First-principles data

| compound | space group | case | method | remark | result | measured |
|---|---|---|---|---|---|---|
| orthorhombic Hf2Si3Zr4 | Amm2 | - | DFT-r2SCAN | - | density of states within about 0.4 eV of the Fermi energy 0.610 states/eV per atom; G_VRH 84.16 GPa; Hill Young's modulus EH 209.3 GPa; enthalpy of mixing ΔH_mix from the P-62m end members Hf2Si and Zr2Si -27.14 meV/atom; ν (Hill average) 0.244; longitudinal wave velocity of the polycrystalline aggregate 5.704 km s⁻¹ | - |
| Pt2Cu | Pnma | (100) surface, 7.6 Å film | DFT-PBEsol | - | density of states within about 0.2 eV of the Fermi energy 1.016 states/eV per atom | - |
| trigonal In7Sn2 | P-31m | Sb incorporated on the Sn sublattice, 1 in every 6 substituted | DFT-PBEsol | - | substitution energy 0.2 eV | - |
| MnCr2TeO8 | Cmmm | neutral O vacancy (next to 2 Cr and 1 Te), 24-atom cell | BLYP | not the ground state | density of states within about 0.4 eV of the Fermi energy 0.374 states/eV per atom; near-EF spin polarization 27.75 %; net magnetic moment of the simulation cell (spin only) 16.32 μB; largest on-site spin moment 2.636 μB | - |
| orthorhombic HgSe | Cmc21 | - | MACE-MPA-0 (machine-learned potential) | - | atomic volume 31 Å³/atom | HgSe (F-43m): volume 28.07 Å³/atom (diffraction) |
| orthorhombic Ni2Ta | Fmmm | - | DFT-PBEsol | - | density of states within about 0.4 eV of the Fermi energy 0.483 states/eV per atom | - |
| CaMg14Zr | P4/mmm | neutral Zr-on-Mg antisite (site 4 of 5), 32-atom cell, from the pure elements | SevenNet-l3i5 (machine-learned potential) | - | E_f 0.3 eV | - |
| AlCu8 | - | (100) surface slab, parent-cubic {110} orientation, thickness of about 8 Å, with replacement of the outermost copper by silver | DFT-HSE06 | - | theoretical bandgap 0.0 eV | - |
| rhombohedral Ca3MgPd8 | R3m | - | DFT (LDA) | - | density of states within about 0.4 eV of the Fermi energy 0.608 states/eV per atom | - |
| CuMoO4-III | - | (010) facet, 14.5-Å-thick slab | DFT-r2SCAN | not the ground state; doubtful: two programs disagree under PBEsol | magnetic moment per atom 0.2 μB per atom | - |
| hexagonal AsHfMo | P-62m | - | DFT-PBEsol | - | density of states within about 0.2 eV of the Fermi energy 0.382 states/eV per atom; G_VRH 108.1 GPa; Hill Young's modulus EH 274.9 GPa; elastic constant C11 337.8 GPa; elastic constant C12 146.9 GPa; elastic constant C13 131.9 GPa | - |
| delafossite CuLaO2 | - | Mo incorporated on the Cu sublattice, 1 in every 8 substituted | DFT-PBEsol | doubtful: differences from other cells or methods may come from unequal k-meshes, smearings or other settings | largest on-site spin moment 2.296 μB | - |
| rhombohedral Cu5Sn | R32 | - | DFT-r2SCAN | - | density ρ 9.167 g/cm^3; average nearest-neighbor distance 2.606 Å; lattice parameter along the a axis 4.598 Å; length of lattice vector c 12.95 Å; average distance from Cu to its 12 nearest neighbors 2.650 Å | - |
| orthorhombic TaTi3W4 | Cmm2 | (100) facet, 4.7-Å-thick slab | HISS | - | WF 3.6 eV | - |
| orthorhombic Fe3Ge4MnY2 | C222 | - | SevenNet-0 (machine-learned potential) | - | K0 66 GPa | - |
| VPtSe3Te | Pm | - | HSE06+D3(BJ) | - | theoretical bandgap 0.0 eV | - |
| Nb2Te | C2/m | - | HISS | - | theoretical bandgap 0.0 eV | - |
| trigonal Cr4Te8V | P-3m1 | - | DFT-r2SCAN | - | lattice parameter along the a axis 7.902 Å; length of lattice vector c 6.232 Å | - |
| monoclinic ordered In0.25Ga0.75Te0.25Se0.5S0.25 | Pm | - | PET-OMAD-S+D3(BJ) (machine-learned potential) | - | E_f -0.4 eV atom⁻¹ | - |
| tetragonal Ag3MnS4 | I-42m | (100) facet, 14.0-Å-thick slab | DFT-HSE06 | doubtful: it includes the strain energy of another functional's geometry | surface energy σ 0.3 J m⁻² | - |
| monoclinic GeS2Sc6Te3 | C2 | - | MS0 | doubtful: it includes the strain energy of another functional's geometry | E_f -1.4 eV atom⁻¹ | - |
| famatinite-type Cu3SbSe4 | - | Rh incorporated on the Sb sublattice, 1 in every 4 substituted | DFT-PBEsol | - | density of states within about 0.4 eV of the Fermi energy 0.423 states/eV per atom | - |
| 3C-CSi | F-43m | - | DD-PBE0 | - | theoretical width of the largest electronic gap close to EF 2.327 eV; theoretical gap between the highest occupied and lowest unoccupied levels 2.327 eV | band gap 2.39 eV (3C) |
| rhombohedral Al3Pd4Ti | R-3m | Ge incorporated on the Al sublattice (site 1 of 2), 1 in every 12 substituted | DFT-HSE06 | - | density of states within about 0.4 eV of the Fermi energy 0.356 states/eV per atom | - |
| RuTa5W4 | - | (110) surface slab, thickness ≈ 9 Å | DFT-r2SCAN | - | density of states within about 0.2 eV of the Fermi energy 0.752 states/eV per atom | - |
| AuPt2Sn4 | - | (0001) surface slab, thickness t ≈ 9 Å (ordered-cell indices) | DFT-r2SCAN | - | WF 4.1 eV | - |
| Ca2LaCu4Ga2 | C2/m | - | DFT-r2SCAN | - | density of states within about 0.2 eV of the Fermi energy 0.563 states/eV per atom | - |
| Ti7VC2N6 | P1 | - | DFT-HSE06 | - | density of states within about 0.4 eV of the Fermi energy 0.321 states/eV per atom | - |
| hexagonal BaGe2YZn2 | P63/mmc | neutral Ba-on-Y antisite, vs. pure elements, 36 atoms/cell | DFT-HSE06 | doubtful: it includes the strain energy of another functional's geometry | E_f 1.4 eV | - |
| orthorhombic CMo2 | Pbcn | (110) facet, 7.4-Å-thick slab | r2SCAN+SOC | - | WF 3.8 eV | CMo2 (phase not stated): work function 4.74 eV |
| cubic NpSb4Y3 | Pm-3m | - | DFT (LDA) | - | density of states within about 0.4 eV of the Fermi energy 1.160 states/eV per atom; near-EF spin polarization 85.51 %; largest on-site spin moment 3.688 μB | - |
| orthorhombic Pd3Se | Cmcm | (100) facet, 3.8-Å-thick slab | TM | doubtful: it includes the strain energy of another functional's geometry | surface energy σ 1.7 J m⁻² | - |